First-principles data

compound & space group & system & method & result & experiment \\
\hline
trigonal ordered W$_{0.5}$Mo$_{0.5}$Al$_{5}$ & #149 & +0.75% uniaxial strain parallel to [1$\bar{1}$00] & DFT-LDA & DOS within ~0.4 eV of E$_{F}$ 0.182 states/eV per atom; E(ε) − E(0) 0.589 meV per atom; uniaxial normal stress (compression negative) 1.714 GPa & - \\
trigonal ordered PbS$_{0.5}$Se$_{0.5}$ & #156 & - & hybrid DFT (HSE06) & calculated band gap 1.63 eV & PbS0.5Se0.5 (alloy, Fm-3m): band gap = 0.33 eV (300 K) \\
monoclinic TiZrHf$_{2}$N$_{4}$ & #10 & -1% (001) biaxial strain & optB88-vdW & DOS within ~0.2 eV of E$_{F}$ 0.369 states/eV per atom & - \\
monoclinic Hf$_{6}$CN$_{5}$ & #12 & -0.8% uniaxial strain parallel to [100] & DFT (PBEsol) & calculated band gap 0.00 eV & - \\
HfTiCN & P4/mmm & - & PW91 & V/N 11.1 A^3/atom & - \\
orthorhombic TaTiGe$_{2}$Si$_{2}$ & #22 & [010]–[001] shear strain: +1.5% & DFT (PBEsol) & calculated band gap 0.00 eV & - \\
B2 AlCo & - & - & DFT (PBE) & DOS within ~0.2 eV of E$_{F}$ 0.430 states/eV per atom & - \\
tetragonal FeBiO$_{2}$S & #99 & - & r2SCAN+rVV10 & maximum site-projected spin moment 3.685 μB & - \\
hexagonal Sn & #194 & - & DFT (PBE) & V/N 36.9 A^3/atom & Sn (I41/amd): volume = 27.06 Å³/atom (298 K, diffraction) \\
orthorhombic ordered Mo$_{0.75}$W$_{0.25}$Se$_{2}$ & #44 & +2.4% (010) biaxial strain & GFN1-xTB (tight binding) & V/N 20.6 A^3/atom & - \\
rhombohedral WIn$_{6}$O$_{12}$ & #148 & -0.5% uniaxial strain parallel to [1$\bar{1}$00] & DFT (r2SCAN) & E(ε) − E(0) 0.187 meV per atom; uniaxial normal stress (compression negative) -0.791 GPa & - \\
hcp Hf & - & - & DFT (PBEsol) & DOS within ~0.2 eV of E$_{F}$ 0.793 states/eV per atom; ⟨v$_{F}$⟩ 3.961 10⁵ m/s; intraband plasma frequency ω$_{p}$ (isotropic average) 4.246 eV; basal-plane Drude plasma energy ħω_p 4.158 eV; Drude ħω_p (c-axis component) 4.415 eV; direction-averaged ρλ 13.60 10⁻¹⁶ Ω m² & - \\
tetragonal ZnPbO$_{2}$ & #129 & +3% (001) biaxial strain & PBE+D3(BJ) & V/N 18.6 A^3/atom & - \\
hexagonal AlMnVC & #187 & - & DFT (PBE) & V/N 11.5 A^3/atom & - \\
rock-salt MgS & Fm-3m & +2% biaxial strain in the (001) plane, other dimensions held & DFT (PBEsol) & ε$_{s}$ 17.6 & unstrained MgS (rock salt, Fm-3m): static permittivity = 11 \\
orthorhombic Ga$_{2}$InPAs$_{2}$ & #44 & -1% (001) biaxial strain & HSE06@PBE & calculated band gap 1.11 eV & - \\
trigonal Bi$_{2}$Mg$_{2}$Ba & #164 & uniaxially strained by +2.4% along [0001], zero transverse strain & DFT-LDA & mean nearest-neighbour (NN) spacing 3.056 Å; minimum first-shell distance around Bi 2.934 Å; d$_{max}$ from Bi to its first coordination shell 2.964 Å & - \\
orthorhombic NbTi$_{3}$ & #38 & - & PET-OMAD-S (machine-learned potential) & E$_{form}$ 0.04 eV atom⁻¹ & - \\
rhombohedral ordered La$_{2}$S$_{1.5}$Te$_{1.5}$ & #160 & - & r2SCAN+rVV10 & V/N 33.7 A^3/atom & - \\
trigonal Zn$_{2}$NBr & #156 & - & PET-OMAD-S+D3(BJ) (machine-learned potential) & Voigt–Reuss–Hill shear modulus 13.59 GPa; Hill Young's modulus E$_{H}$ 37.81 GPa; elastic stiffness constant C$_{11}$ 140.4 GPa; elastic stiffness constant C$_{12}$ 73.29 GPa; elastic stiffness constant C$_{13}$ 17.19 GPa; elastic stiffness constant C$_{33}$ 75.83 GPa & - \\
InGaAl2N4 & Pm & +1.5% biaxial strain in the (010) plane & SevenNet-0 (machine-learned potential) & V/N 12.4 A^3/atom & - \\
tetragonal ordered In$_{0.5}$Ga$_{0.5}$P & #115 & at the lattice parameters of InGaAs$_{2}$ & DFT-LDA & Voigt–Reuss–Hill shear modulus 38.35 GPa; Hill Young's modulus E$_{H}$ 89.57 GPa; elastic stiffness constant C$_{11}$ 100.3 GPa; elastic stiffness constant C$_{12}$ 7.36 GPa; elastic stiffness constant C$_{13}$ 26.18 GPa & - \\
B2 AlSc & - & -1.2% (001) biaxial strain & DFT (PBEsol) & V/N 18.6 A^3/atom & - \\
trigonal ordered Sc$_{0.25}$In$_{0.75}$N & #156 & +0.8% (0001) biaxial strain & DFT (PBE) & calculated E$_{g}$ (direct) 0.647 eV & - \\